Computed values

[HSE06] tetragonal CuAlSiSe4 in I-4, tetragonal: calculated band gap = 3.13 eV
[HSE06] Ca2GaGeN in P21/m: calculated band gap = 0.41 eV
[HSE06] orthorhombic strontium iron oxide (Sr10Fe10O27) in Pmm2, orthorhombic: calculated band gap = 0.00 eV
[HSE06] Y3IrS2 in I4/mmm: calculated band gap = 0.00 eV
[r²SCAN+U+rVV10] Li3Tl3MnCl8 in R-3m: calculated band gap = 2.36 eV
[HSE06] Ba2DyBiO6 in Fm-3m (remark: 4f levels left out): calculated band gap = 3.77 eV
[HSE06] rhombohedral potassium silver yttrium bromide (KAg2YBr6) in R3, rhombohedral: calculated band gap = 3.42 eV
[HSE06] monoclinic K3Li2IO6 in C2/m, monoclinic: calculated band gap = 3.92 eV
[r²SCAN] monoclinic cerium praseodymium nitride (Ce5PrN6) in C2/m, monoclinic (remark: 4f levels left out): calculated band gap = 0.00 eV
[HSE06] Cs3K2IrO6 in C2/m: calculated band gap = 0.97 eV
[HSE06] monoclinic gadolinium magnesium rhodium oxide (Gd2MgRhO6) in P21/c, monoclinic: calculated band gap = 1.41 eV
[r²SCAN+U] tetragonal chromium rhodium tantalum oxide (CrRhTaO6) in P42nm, tetragonal: calculated band gap = 0.00 eV
[HSE06] monoclinic TlSbP2Se6 in P21, monoclinic: calculated band gap = 2.07 eV [experiment: band gap = 1.68 eV (powder, diffuse reflectance)]
[HSE06] monoclinic C3H4N6O2 in P21/c, monoclinic: calculated band gap = 4.59 eV
[r²SCAN] orthorhombic scandium nickel silicide (ScNi4Si) in Cmmm, orthorhombic: calculated band gap = 0.00 eV
[HSE06] monoclinic mercury cadmium indium iodide (HgCdIn2I4) in C2/m, monoclinic: calculated band gap = 1.22 eV
[r²SCAN] monoclinic Ag2(HF)2(HF2)F2 in C2/c, monoclinic: calculated band gap = 0.34 eV
[HSE06] Rb3Ho(PO4)2 in P-3m1 (remark: 4f levels left out): calculated band gap = 6.53 eV
[HSE06] tetragonal calcium aluminum silicide (CaAl2Si2) in I4/mmm, tetragonal: calculated band gap = 0.00 eV [experiment: CaAl2Si2 (CaAl2Si2 type, P-3m1): band gap = 0 eV (a metal, no gap)]
[HSE06] SrEr2S4 in Pnma (remark: 4f levels left out): calculated band gap = 2.72 eV [experiment: band gap = 3.54 eV (orthorhombic)]
[HSE06] trigonal Sr3Ga3Ge2NbO14 in P321, trigonal: calculated band gap = 5.15 eV
[HSE06] rhombohedral lead yttrium cadmium oxide (PbY2CdO6) in R3, rhombohedral: calculated band gap = 2.82 eV
[r²SCAN] trigonal potassium ruthenium oxide (K3RuO5) in P3121, trigonal: calculated band gap = 0.42 eV
[HSE06] Na3Tb2DyTe6 in C2/m (remark: 4f levels left out): calculated band gap = 1.76 eV
[HSE06] monoclinic thallium tungsten fluoride (Tl4WF7) in C2/m, monoclinic: calculated band gap = 1.81 eV
[HSE06] orthorhombic francium gold uranium telluride (FrAuUTe3) in Cmcm, orthorhombic: calculated band gap = 1.31 eV
[HSE06] CsK2Yb(PO4)2 in P-3m1: calculated band gap = 4.40 eV
[HSE06] tetragonal antimony trichloride difluoride (SbCl3F2) in I-4, tetragonal: calculated band gap = 3.36 eV
[HSE06] orthorhombic LiMo2O5(AsO4) in Pmmn, orthorhombic: calculated band gap = 4.27 eV
[r²SCAN] tetragonal intermetallic ZnIn14Sn in P4/mmm, tetragonal: calculated band gap = 0.00 eV
[HSE06] monoclinic cesium calcium phosphate (CsCaPO4) in P21/m, monoclinic: calculated band gap = 6.66 eV
[HSE06] monoclinic lanthanum phosphate: calculated band gap = 7.49 eV [experiment: band gap = 8.7 eV]